Crystal; Space group; Case; Theory; Remark; Result; observed
BiSb₇; #160; -; PBE; -; "arithmetic mean of the Voigt and Reuss shear moduli 20.32 GPa; aggregate Young's modulus Y (VRH) 50.74 GPa; C11 82.97 GPa; C12 23.52 GPa; C13 21.01 GPa; C33 34.41 GPa"; -
Ba2CaHf3O9; P4/mmm; -; MACE-MPA-0 (machine-learned potential); -; "arithmetic mean of the Voigt and Reuss shear moduli 89.07 GPa; aggregate Young's modulus Y (VRH) 225.9 GPa; C11 313.0 GPa; C12 91.73 GPa; C13 85.03 GPa; C33 313.3 GPa"; -
NbAs; #109; -; PBE; doubtful; "arithmetic mean of the Voigt and Reuss shear moduli 71.22 GPa; aggregate Young's modulus Y (VRH) 186.2 GPa; C11 257.8 GPa; C12 144.8 GPa; C13 117.9 GPa; C33 196.9 GPa"; -
ZrSi2Ge3; Cm; -; PET-OMAD-S (machine-learned potential); -; "arithmetic mean of the Voigt and Reuss shear moduli 29.49 GPa; aggregate Young's modulus Y (VRH) 78.21 GPa; polycrystalline Poisson's ratio ν (Hill average) 0.326; polycrystalline longitudinal sound velocity 4.759 km/s; aggregate shear-wave velocity V_S 2.418 km/s; Debye temperature (elastic) 297.0 K"; -
Pb₂STe; #166; -; LDA; -; "arithmetic mean of the Voigt and Reuss shear moduli 33.11 GPa; aggregate Young's modulus Y (VRH) 83.04 GPa; C11 98.94 GPa; C12 28.94 GPa; C13 42.66 GPa"; -
Ru₄Sn₃Si; #146; -; PET-OMat-S (machine-learned potential); -; "arithmetic mean of the Voigt and Reuss shear moduli 55.92 GPa; aggregate Young's modulus Y (VRH) 149.2 GPa; C11 233.9 GPa; C12 120.9 GPa; C13 96.22 GPa; C33 256.2 GPa"; -
Cs₂MnCl₆; #225; -; PBEsol; -; "arithmetic mean of the Voigt and Reuss shear moduli 6.63 GPa; aggregate Young's modulus Y (VRH) 16.84 GPa; C11 19.16 GPa; C12 8.73 GPa; C44 7.79 GPa; max. atomic spin moment m_s 2.833 μ_B"; -
ScGaAl₂S₆; #146; -; MACE-MPA-0 (machine-learned potential); -; "arithmetic mean of the Voigt and Reuss shear moduli 35.55 GPa; aggregate Young's modulus Y (VRH) 94.34 GPa; C11 145.6 GPa; C12 75.03 GPa; C13 57.32 GPa; C33 147.6 GPa"; -
Ga₃B₃As₂Sb₄; #8; -; PET-OMAD-S (machine-learned potential); -; "arithmetic mean of the Voigt and Reuss shear moduli 44.29 GPa; aggregate Young's modulus Y (VRH) 111.1 GPa"; -
ErHf; #187; -; PET-OMat-S (machine-learned potential); -; "arithmetic mean of the Voigt and Reuss shear moduli 52.44 GPa; aggregate Young's modulus Y (VRH) 124.8 GPa; C11 130.8 GPa; C12 29.47 GPa; C13 33.51 GPa; C33 150.0 GPa"; -
LaBiAl₂O₆; #225; with the lattice vectors of LaYAl₂O₆; SevenNet-l3i5 (machine-learned potential); -; "arithmetic mean of the Voigt and Reuss shear moduli 112.4 GPa; aggregate Young's modulus Y (VRH) 286.5 GPa; C11 319.4 GPa; C12 157.5 GPa; C44 140.1 GPa; polycrystalline Poisson's ratio ν (Hill average) 0.274"; -
TaSiC₂; #156; -; PET-OMat-S (machine-learned potential); -; "arithmetic mean of the Voigt and Reuss shear moduli 76.95 GPa; aggregate Young's modulus Y (VRH) 203.6 GPa; C11 335.4 GPa; C12 100.0 GPa; C13 117.8 GPa; C33 393.5 GPa"; -
NbW2CN2; P3m1; -; PET-OMat-S (machine-learned potential); -; "arithmetic mean of the Voigt and Reuss shear moduli 31.85 GPa; aggregate Young's modulus Y (VRH) 91.70 GPa; C11 288.9 GPa; C12 205.2 GPa; C13 210.2 GPa; C33 530.3 GPa"; -
antifluorite Mg2Sn; Fm-3m; -; r²SCAN+D3(BJ); -; "arithmetic mean of the Voigt and Reuss shear moduli 36.26 GPa; aggregate Young's modulus Y (VRH) 87.06 GPa; C11 90.20 GPa; C12 27.61 GPa; C44 40.00 GPa"; shear modulus 34.2 GPa (single crystal, isotropic average of measured single-crystal elastic constants), C11 82 GPa, C12 20.8 GPa, C44 36.6 GPa
HgBa₂MnO₄; #123; -; SevenNet-l3i5 (machine-learned potential); -; "arithmetic mean of the Voigt and Reuss shear moduli 21.60 GPa; aggregate Young's modulus Y (VRH) 52.51 GPa; C11 100.6 GPa; C12 42.89 GPa; C13 9.71 GPa; C33 25.74 GPa"; -
MnVBi2; P-3m1; -; SevenNet-0 (machine-learned potential); -; "arithmetic mean of the Voigt and Reuss shear moduli 20.33 GPa; aggregate Young's modulus Y (VRH) 54.38 GPa; C11 73.62 GPa; C12 46.37 GPa; C13 44.85 GPa; C33 82.52 GPa"; -